According to WC, Ag₂SrBaGe₆ in Amm2, orthorhombic has a density of states within about 0.4 eV of the Fermi level of 0.289 states/eV per atom. According to optB88-vdW, CH₃Cl in Cmc2₁, orthorhombic (at a pressure of 6 GPa) has a lowest optical phonon at the zone centre (negative if imaginary) of 134.9 cm⁻¹. According to GFN1-xTB (tight binding), CSi₉ in R3m, rhombohedral has a volume of 19.8 Å³/atom. According to DFT (r2SCAN), chalcopyrite ZnGeP₂ in I4̄2d, tetragonal (ε_biax = -1% in the (001) plane) has a static permittivity of 12.1. As measured, unstrained ZnGeP2 (chalcopyrite, I-42d) has a static permittivity of 11.48. According to hybrid DFT (HSE06), ScK₂SbTe₃S in Pm, monoclinic has a theoretical smallest direct gap of 2.006 eV. At the PBEsol+SOC level, SiGe in P4₃22, tetragonal (+2.4% [001] uniaxial strain, lateral dimensions fixed) shows a theoretical band gap of 0.31 eV. Experimentally, Si0.5Ge0.5 (alloy, amorphous) has an optical gap of 1.45 eV (film, hydrogenated a-Si,Ge:H, about 50 at.% Ge, glow discharge, Tauc plot). According to hybrid DFT (HSE06), Cd6S3SeTe2 in C2/m has a theoretical band gap of 0.00 eV. According to LC-ωPBE, ZnCd₄Te₅ in I4̄m2, tetragonal has a theoretical band gap of 6.19 eV. When ZnCd4Te5 (alloy, F-43m) is measured, the band gap is 1.57 eV (300 K, optical transmission cut-on). According to DFT (r2SCAN), Zr2Co2Ag in Immm (remark: doubtful: the cells may be in different spin or electronic states, so their differences needn't come from the stated change; without LO-TO splitting) has a top optical phonon of 305 cm-1. At the r2SCAN+rVV10 level, Sr₂SI₂ in R3̄m, rhombohedral shows a volume of 36.9 Å³/atom. At the DFT (PBEsol) level, CuMo₃Ti₄ in Pmmm, orthorhombic shows an energy of formation of -0.10 eV/atom. According to rigid-ion Morse (force field), ZnMgO₂ in Cmmm, orthorhombic (+1.5% (001) biaxial strain, out-of-plane dimension fixed) has an energy relative to the unstrained cell of 3.874 meV/atom and a mean in-plane stress, positive in tension of 3.257 GPa. According to GW (G₀W₀@HSE06), ZrKCs₂OH₅ in I4mm, tetragonal has a theoretical band gap of 4.69 eV. According to DFT (r2SCAN), Zn₃PbS₂Se₂ in Cmm2, orthorhombic has a mean electron mass of 0.30 m_e. According to DFT (r2SCAN), tetragonal zircon VBiO₄ (under uniaxial strain of -0.8% in the [100] direction) has a volume of 14.2 Å³/atom. In experiments on unstrained VBiO4 (I41/amd), the volume is 14.63 Å³/atom (diffraction). According to DFT (r2SCAN), MgGeSnS₃ in P3m1, trigonal has a hole mass (harmonic mean over directions) of 0.221 m_e. At the DFT (PBEsol) level, ScK₂SbS₄ in P2/m, monoclinic shows a mean electron mass of 0.81 m_e. At the hybrid DFT (HSE06) level, Sr₃AsClBr₂ in P4/mmm, tetragonal shows a theoretical smallest direct gap of 2.318 eV, a hole mass (harmonic mean over directions) of 0.409 m_e, a shear modulus (Hill average) of 20.54 GPa, a Young's modulus (Hill average) of 50.70 GPa, an elastic constant C11 of 77.04 GPa and an elastic constant C12 of 10.52 GPa. According to hybrid DFT (HSE06), MgHg2S3 in Cc (+3.6% uniaxial strain along [010]) has a lattice constant a of 7.011 Å, a lattice constant b of 12.80 Å, a lattice constant c of 7.033 Å, a density of 5.770 g/cm³, a mean distance to the nearest neighbour of 2.497 Å and a shortest distance from Hg to its first shell of neighbours of 2.565 Å. According to MS1, In₅RuLu in P4/mmm, tetragonal (keeping the LaRuIn₅ lattice) has a density of states within about 0.2 eV of the Fermi level of 0.420 states/eV per atom. At the revPBE0 level, AlRbSi in P6₃/mmc, hexagonal shows a volume of 30.9 Å³/atom. According to DFT (PBEsol), HfMgK₂Te₄ in I4̄2m, tetragonal has a volume of 33.2 Å³/atom. According to DFT (PBEsol), La₄O₂Te₃S in Cm, monoclinic has a bulk modulus of 66 GPa. At the DFT (PBEsol) level, CaNiZn4 in P-6m2 shows a bulk modulus of 86 GPa. According to hybrid DFT (HSE06), Pb₄GaZn₃Mn₄ in Amm2, orthorhombic (remark: not the ground state) has a net moment of 1.34 μB/atom. According to AM05, Zn₃La₂Ca in P4/mmm, tetragonal has a density of states within about 0.2 eV of the Fermi level of 0.721 states/eV per atom. At the PET-MAD-S 1.6 (machine-learned potential) level, CsCaP in P4/nmm (at 4 GPa) shows a volume of 30.6 Å³/atom. At the DFT (r2SCAN) level, AlAgTe₂ in Pmn2₁, orthorhombic (+1.6% (100) biaxial strain, out-of-plane dimension fixed) (remark: without LO-TO splitting) shows a top optical phonon of 349 cm-1. At the PET-OMAD-S (machine-learned potential) level, chalcopyrite ZnSiP2 in I-42d shows a volume of 18.7 Å³/atom. According to r2SCANh, BiSbSTe₂ in C2/m, monoclinic has a theoretical band gap of 0.41 eV. At the M06 level, CuCa₂O₂I in R3̄m, rhombohedral shows a theoretical smallest direct gap of 4.409 eV. At the DFT (r2SCAN) level, SnMg₂GeP₄ in I4̄, tetragonal (remark: doubtful) shows a mean electron mass of 0.45 m_e.